First-principles data

Li2HgBr4 in I-4 was studied in r2SCAN, where its atomic volume equals 29 Å³/atom.
Within MACE-MPA-0 (machine-learned potential), europium trifluoride in P63/m is found to have an atomic volume of 15 Å³/atom. As measured, EuF3 (Pnma) has a volume of 12.74 Å³/atom (diffraction).
AlCuAg in Imma was studied in PBEsol, where its atomic volume equals 14 Å³/atom.
Within PBEsol, AuNi3 in I4/mmm is found to have an atomic volume of 12 Å³/atom.